Calculated properties

scandium aluminate (ScAlO3) (R3c, #161), (0001) in-plane biaxial strain of +0.8%; rigid-ion Morse (force field); strain energy E_s 1.897 meV per atom; mean biaxial stress (tension positive) 3.760 GPa
rock-salt strontium sulfide (Fm-3m, #225); HSE06@PBE; calculated smallest direct gap 4.076 eV [experimental value: smallest direct gap = 4.83 eV (NaCl type, single crystal, 2 K, direct gap at X point)]
Zr3N2O3 (Cmcm, #63), ε_[001] = +0.5%, uniaxial; PBEsol (remark: doubtful: the k-points may have missed a band edge, or a crossing of bands); calculated electronic band gap 2.8 eV
K3IBr2 (P-3m1); MACE-MPA-0 (machine-learned potential); B_0 12 GPa
SiGe (P6_3/mmc, #194); PBE; heat of formation 0.4 eV per atom
MgZnSi2N4 (Pc, #7), ε_[010] = +2.4%, uniaxial; vdW-DF2; electron effective mass 0.34 m0
CaAgAs (P6_3/mmc, #194); LDA; volume per atom 21 Å³/atom [experimental value: CaAgAs (P-62m): volume = 21.32 Å³/atom (diffraction)]
Cu2SnO3 (Cc); PBEsol; calculated electronic band gap 0.2 eV
MgZnO2 (P-3m1, #164); optB86b-vdW+U (remark: doubtful); directional harmonic mean hole mass ⟨1/m_h*⟩⁻¹ 1.632 m0
vacancy-ordered double perovskite rubidium hexabromostannate (Fm-3m, #225), (110)-plane biaxial strain: +3%, cell clamped out of plane; LDA; strain energy E_s 9.487 meV per atom; mean biaxial stress (tension positive) 1.521 GPa
In4Se3S (R3m, #160), at 2 gigapascals; PBE+D3(BJ); volumetric strain -5.563 %
rutile hafnium oxide, (001) in-plane biaxial strain of +1.6%; GW (G0W0@PBE); calculated electronic band gap 5.6 eV [experimental value: unstrained HfO2 (monoclinic, P21/c): band gap = 5.7 eV]
TiCo2 (P6_3/mmc, #194); WC; magnetic moment 0.2 μ_B/atom
Na2SrSnO4 (P-6m2, #187); r2SCAN (remark: doubtful: it includes the strain energy of another functional's geometry); heat of formation -2.0 eV per atom
NaLiCl2 (P4/mmm, #123), (001) in-plane biaxial strain of -3%; PBE; a-axis lattice constant 3.747 Å; unit cell dimension c 5.563 Å; density ρ 2.144 g/cc; average nearest-neighbour interatomic distance 2.650 Å; minimum first-shell distance around Li 2.650 Å; longest Li–neighbour distance in the first coordination sphere 2.782 Å
nickeline (NiAs) (P63/mmc), -2% biaxial strain in the (0001) plane; PBE; D(E) averaged from about 0.2 eV below to about 0.2 eV above E_F 0.538 states/eV per atom; mean biaxial stress (tension positive) -4.412 GPa